{"formula": "pyrite-type platinum diarsenide", "xc": "rev-vdW-DF2", "mean atomic volume [A^3/atom]": 19, "observed": "volume = 17.70 Å³/atom (diffraction)"}
{"formula": "MgLaPd", "sg": "C2/m", "case": "under an applied pressure of 2 GPa", "xc": "DFT (PBEsol)", "mean atomic volume [A^3/atom]": 23}
{"formula": "SrZn2PbTe4", "sg": "P2/m", "xc": "SevenNet-l3i5 (machine-learned potential)", "mean atomic volume [A^3/atom]": 31}
{"formula": "Kr (krypton)", "sg": "Im-3m", "case": "under an applied pressure of 4 GPa", "xc": "r²SCAN+rVV10", "mean atomic volume [A^3/atom]": 32}
{"formula": "Ni2AuZn", "sg": "I4/mmm", "case": "(001)-plane biaxial strain: -0.75%", "xc": "DFT (PBEsol)", "mean atomic volume [A^3/atom]": 13}
{"formula": "tiemannite (mercury selenide)", "xc": "PET-MAD-S 1.6 (machine-learned potential)", "mean atomic volume [A^3/atom]": 30, "observed": "volume = 27.98 Å³/atom (diffraction)"}
{"formula": "CaHgAs", "sg": "P63/mmc", "xc": "vdW-DF2", "mean atomic volume [A^3/atom]": 28}
{"formula": "cubic perovskite potassium niobate", "case": "under an applied pressure of 16 GPa", "xc": "WC", "mean atomic volume [A^3/atom]": 12, "observed": "KNbO3 (P4mm) at ambient pressure: volume = 12.98 Å³/atom (diffraction)"}
{"formula": "Pb3Sn2SSe4", "sg": "R3m", "case": "(0001)-plane biaxial strain: -1.5%", "xc": "r2SCAN meta-GGA", "mean atomic volume [A^3/atom]": 28}
{"formula": "Zn2In2GaGe", "sg": "P1", "case": "(001)-plane biaxial strain: +0.8%", "xc": "HSE06 hybrid DFT", "remark": "doubtful: this method may have relaxed the cell to another structure than the given one", "mean atomic volume [A^3/atom]": 21}
{"formula": "TaTi2S4Se2", "sg": "P3m1", "xc": "rev-vdW-DF2", "mean atomic volume [A^3/atom]": 20}
{"formula": "KBaAgHfS4", "sg": "P-42c", "xc": "MACE-MPA-0 (machine-learned potential)", "mean atomic volume [A^3/atom]": 29}